DFT results

Experiment gives In (I4/mmm) a mean surface energy of 0.674 J/m² (high temperature, near melting point). According to GGA-PBE, fcc indium (001) (7.0 Å thick film) (remark: doubtful: it includes the strain energy of another functional's geometry) has a specific surface energy of 0.31 J m-2.
According to PET-MAD-S 1.6 (machine-learned potential), AgLuOsY (space group F-43m) has a volume of 20.7 Å³ per atom.
Experiment gives TiO2 (P42/mnm) an ionisation energy of 8.2 eV ((110) face). According to HSE, the (100) face of rutile (titanium dioxide) (4.6 Å thick film) has an E_vac − E_VBM of 9.08 eV.
At the GGA-PBEsol level, a sheet of W2Mo2SeS3Te4 (remark: doubtful) shows an E_vac − E_VBM of 5.69 eV.
At the PET-OMAD-S+D3(BJ) (machine-learned potential) level, Al4Mg5N8Zn (space group P1) shows a Hill shear modulus of 80.85 GPa, an aggregate Young's modulus Y (VRH) of 203.3 GPa, an ω_max(Γ) of the simulation cell of 801.6 1/cm, a polycrystalline Poisson's ratio ν (Hill average) of 0.257, a longitudinal acoustic velocity (polycrystalline average) of 8.332 km s⁻¹ and an aggregate shear-wave velocity VS of 4.763 km s⁻¹.
According to vdW-DF-C09, O4SnV (100) (space group Cmmm) (9.7 Å thick film) has a magnetization M of 0.17 μB per atom.
As measured, bulk CdSe (zincblende, F-43m) has a band gap of 1.7 eV (300 K). At the HSE06@PBE level, zinc-blende cadmium selenide (110) (space group F-43m) (8.8 Å thick film) shows a calculated minimum direct energy gap of 2.107 eV.
At the PET-OMat-S (machine-learned potential) level, orthorhombic nickel germanide (100) (5.3 Å thick film) shows a specific surface energy of 1.52 J m-2.
At the LDA level, a 2D slab of hafnium nitride chloride shows an electron affinity of 4.75 eV.
At the GGA-PBE level, a neutral Sb vacancy (VSb) (site 5 of 7) in In8PSb7 (space group P1) (calculated in a cell of 32 atoms) (remark: doubtful) shows a total magnetization of the cell of 0.331 Bohr magnetons and a largest atomic spin magnetic moment of 0.084 Bohr magnetons.
According to GGA-PBE, AsGa2In3P3Sb (space group Pm) has a formation energy referenced to the Cm phases of In3Ga2P3As2 and In3Ga2P3Sb2 of 1.915 meV atom⁻¹.
According to GGA-PBE, In2PSb (11-20) (space group R-3m) (8.0 Å thick film) has a mean NN distance of 2.749 Å, a geometric slab thickness excluding atomic radii of 6.312 Å and a shortest interatomic distance of 2.569 Å.
According to GGA-PBE, the (11-20) surface of WC-type NbN (space group P-6m2) (4.4 Å film) has a specific surface energy of 2.90 J m-2.
According to HSEsol, wolframite nickel tungstate (001) (9.8 Å thick film) (remark: not the ground state) has an electron affinity of 4.76 eV.
At the GGA-PBEsol level, a Zn atom occupying an Ag lattice site (ZnAg) in B1 silver chloride (substituted fraction x = 1/16) (remark: doubtful: it includes the strain energy of another functional's geometry) shows a substitution energy E_sub of 0.05 eV.
At the LDA level, a neutral Se vacancy (VSe) (site 4 of 4) in Mo3Se8W (space group P-6m2) (48-atom supercell, elemental reference states) (remark: doubtful: it includes the strain energy of another functional's geometry) shows a formation energy E_f of 3.29 eV.
At the MACE-MPA-0 (machine-learned potential) level, a neutral Ga vacancy (VGa) (site 6 of 7) in As8Ga7In (space group P1) (32-atom supercell, elemental reference states) shows a formation energy E_f of 2.39 eV.
At the r²SCAN level, a neutral Al vacancy (VAl) in AlGaO3 (space group R32) (calculated in a cell of 40 atoms) shows an average outward displacement of the defect's nearest neighbors of 0.177 Å and a largest displacement of a host atom of 0.252 Å.
At the GGA-PBEsol level, a Sc atom occupying a Ta lattice site (ScTa) in CTaTi (space group Imma) (x_Sc = 25%) shows a DOS within ~0.4 eV of EF of 0.572 states/eV per atom.
According to r²SCAN+D3(BJ)-ATM, a 2D slab of beta-indium monoselenide (number of layers: 3) has a harmonic average of the effective mass of holes over crystal directions of 3.083 m0.
Experiment gives Ti (P63/mmc) a mean surface energy of 1.7 J/m². According to GGA-PBE, hcp titanium (0001) (9.3 Å thick film) has a specific surface energy of 1.96 J m-2.
At the PET-OMat-S (machine-learned potential) level, Pb substituting for Bi (site 7 of 8) in Bi4S3Se3 (space group Pm) (1 in 16) (remark: doubtful: it includes the strain energy of another functional's geometry) shows a substitution energy E_sub of -0.05 eV.
According to LAK, a 2D slab of GeSb2Se4 (space group R3m) (1L nanosheet) (remark: doubtful) has an E_vac − E_VBM of 4.85 eV.
According to HSE06@PBE, a sheet of 1T-HfSe2 (space group P-3m1) (3 layers) has an E_vac − E_VBM of 5.87 eV.